{"formula": "GaAlN2", "sg": "Cm, no. 8", "xc": "PBEsol", "V/N [Å³/atom]": 10.9}
{"formula": "CoPt", "sg": "P63/mmc, no. 194", "xc": "EAM (force field)", "V/N [Å³/atom]": 12.9, "observed": "CoPt (P4/mmm): volume = 13.34 Å³/atom (diffraction)"}
{"formula": "rock-salt InAs", "sg": "Fm-3m, no. 225", "xc": "GFN1-xTB (tight binding)", "V/N [Å³/atom]": 19.5, "observed": "InAs (F-43m): volume = 27.79 Å³/atom (diffraction)"}
{"formula": "Ga3AlN4", "sg": "Pm, no. 6", "case": "biaxially strained by -3% in the (001) plane", "xc": "SevenNet-l3i5 (machine-learned potential)", "V/N [Å³/atom]": 11.0}
{"formula": "CdZnS2", "sg": "P-4m2, no. 115", "xc": "PBEsol", "V/N [Å³/atom]": 22.2}
{"formula": "FeZn", "sg": "Pm-3m", "xc": "PBEsol", "V/N [Å³/atom]": 11.9}
{"formula": "pyrophanite (MnTiO3)", "xc": "r2SCAN", "V/N [Å³/atom]": 10.8, "observed": "volume = 10.89 Å³/atom (diffraction)"}
{"formula": "CaZnFe4O8", "sg": "R3m", "case": "-4.5% uniaxial strain along [1-100]", "xc": "rigid-ion Morse (force field)", "V/N [Å³/atom]": 10.7}